Crystal, Space group, Case, Functional, Remark, Refractive index, Birefringence, lab value
rock salt PbTe, "Fm3̄m, No. 225", -, HSEsol, "of the electrons alone, at long wavelengths", 4.89, 0.000, refractive index 5.5 (infrared)
zinc-blende BP, F-43m, -, B3LYP, "of the electrons alone, at long wavelengths", 2.85, 0.000, "refractive index 3.32 (at 488 nm, 298 K, Brewster angle)"
Ruddlesden-Popper O₄Sr₂Ti, -, -, HSE06 hybrid DFT, "of the electrons alone, at long wavelengths", 2.05, 0.0301, -
zircon-type O₄SiZr, -, r2SCAN-optimized structure, "r2SCAN with independent particles and r2SCAN's gap, at 589 nm", -, 2.01, 0.0646, "refractive index 1.923 (zircon, at 589.3 nm, 293 K), size of the birefringence 0.062 (zircon, at 589 nm, hyacinth variety)"
Ba2CoWO6, Fm-3m, -, PBEsol+U, "of the electrons alone, at long wavelengths, on the crystal relaxed again in that, with a U of 3.32 eV on Co and 6.2 eV on W", 2.30, 0.000, -
beta-CdP₂, "P4₃2₁2, No. 96", -, r2SCAN meta-GGA, "of the electrons alone, at long wavelengths", 2.98, 0.0968, "refractive index 3.281 (single crystal, at 632.8 nm, along c, 293 K)"
brucite H₂MgO₂, "P3̄m1, No. 164", -, PBE+D3, "of the electrons alone, at long wavelengths", 1.63, 0.0100, "refractive index 1.58 (brucite, at 589 nm), size of the birefringence 0.02 (brucite, single crystal, at 589 nm)"
AlO₃Y perovskite, -, using r2SCAN+D4 cell and atomic positions, r2SCAN meta-GGA, "of the electrons alone, at long wavelengths", 1.96, 0.0319, "refractive index 1.95 (298 K, Ce-activated), size of the birefringence 0.017 (single crystal, at 589 nm)"